Simulation summary

Compound  Space group  Case  Theory  Remark  Result  experiment
PtPdSi(100)  I-4m2, no. 119  8.1 Å thick film  vdW-DF-cx  -  mean density of states in a window of roughly ±0.2 eV centred on E$_{F}$ 0.423 states/eV per atom  -
TiNi2Al3  P-3m1  (10-10) surface, 4.8 Å film  PBE  -  surface formation energy 1.43 J/m^2  -
Si$_{4}$O$_{7}$N  P1, no. 1  intermediate pair  r2SCAN  -  total spin magnetic moment of the cell 2 Bohr magnetons; largest atomic spin magnetic moment 0.552 Bohr magnetons  -
In2GaAl2As5  Cm  neutral As vacancy (next to 3 Al and 1 In), 30-atom cell, from the pure elements  PBEsol  doubtful  E$_{form}$ 3.39 eV  -
RuVO$_{4}$(100)  Cmmm, no. 65  6.5 Å thick film  PBEsol  -  surface formation energy 1.09 J/m^2  -
ZrMoTeO$_{8}$  P3m1, no. 156  -  LDA  doubtful  hole conductivity effective mass (directional harmonic mean) 5.270 m0  -
Au3Cu3Sn2  Amm2  Zn substituting for Au (site 2 of 2), 16.7% Zn  PBEsol  -  mean density of states in a window of roughly ±0.4 eV centred on E$_{F}$ 0.288 states/eV per atom  -
wurtzite AlSb(11-20)  -  10.9 Å thick film  RPBE  -  IP 4.90 eV  AlSb (phase not stated): ionisation energy = 5.22 eV (photothreshold)
ZrSnSe4  -  Ga substituting for Sn in a sheet, 1 in 6  r2SCAN  -  ΔE$_{sub}$ 0.38 eV  -
Sr$_{2}$TiSnO$_{6}$  Fm-3m, no. 225  -  revPBE  -  mean atomic volume 13.4 Å^3/atom  -
Ge$_{2}$BiSbTe$_{5}$(010)  Cm, no. 8  9.1 Å thick film  r2SCAN  -  mean nearest-neighbor separation 2.784 Å; film thickness measured between the outermost atomic centers 6.124 Å; min. internuclear distance 2.689 Å  -
Al2PSb  R3m  (11-20) surface, 6.2 Å film  PET-OMAD-S+D3(BJ) (machine-learned potential)  -  surface formation energy 0.95 J/m^2  -
alpha-SnSe  Pnma, no. 62  2D slab, 4 monolayers  HSE06@PBE  -  IP 4.61 eV  SnSe (orthorhombic (GeS-type, Pnma)): ionisation energy = 4.92 eV ((100) face, XPS secondary cut-off)
TiTa$_{2}$NbAl$_{12}$  Pmmm, no. 47  -  rSCAN  -  mean density of states in a window of roughly ±0.4 eV centred on E$_{F}$ 0.229 states/eV per atom  -
PtNi$_{3}$Si$_{4}$  P4mm, no. 99  -  WC  -  mean density of states in a window of roughly ±0.4 eV centred on E$_{F}$ 0.284 states/eV per atom  -
Cd5HgSTe5  P3m1  Sb substituting for Te (site 5 of 5), 1 in 15  HSE03  doubtful: the k-mesh, or the interpolation on it, may be too coarse  total spin magnetic moment of the cell 0.000 Bohr magnetons; largest atomic spin magnetic moment 0.000 Bohr magnetons  -
In$_{3}$GaAl$_{2}$As$_{6}$  Pm, no. 6  -  r2SCAN+D3(BJ)  -  effective mass of electrons 0.06 m0  -
ordered Mg$_{0.125}$Zn$_{0.875}$O  Amm2, no. 38  $\mathrm{Ag_{Zn}}$ center (site 3 of 4), 1-in-14 replacement  r2SCAN+D3(BJ)-ATM  doubtful: it includes the strain energy of another functional's geometry  ΔE$_{sub}$ 4.23 eV  -
AuCu$_{2}$Sn  Ama2, no. 40  -  PET-OMAD-S (machine-learned potential)  -  formation energy from the elements -0.03 eV atom⁻¹  -
3R-TaSe$_{2}$  R3m, no. 160  2D slab, 2 monolayers  PBE+D3(BJ)  -  mean nearest-neighbor separation 2.598 Å; height difference Δz between the highest and lowest atoms 9.665 Å; mean layer spacing 6.296 Å  -
Sc$_{2}$O$_{3}$(11-20)  P-3m1, no. 164  10.1 Å thick film  PBEsol  -  mean nearest-neighbor separation 2.016 Å; film thickness measured between the outermost atomic centers 8.699 Å; min. internuclear distance 1.920 Å  -
Ga$_{2}$AlSb$_{2}$As  Cm, no. 8  -  PET-OMAD-S (machine-learned potential)  -  mean atomic volume 26.6 Å^3/atom  -
beta-Sn$_{3}$N$_{4}$  -  $\mathrm{V_{N}}^{0}$ center (site 1 of 2), supercell of 28 atoms  PBE+D3(BJ)  doubtful  total spin magnetic moment of the cell 0.183 Bohr magnetons; largest atomic spin magnetic moment 0.018 Bohr magnetons  -
TaNbC2  R-3m  (11-20) surface, 6.3 Å film  WC  doubtful  mean density of states in a window of roughly ±0.2 eV centred on E$_{F}$ 0.442 states/eV per atom  -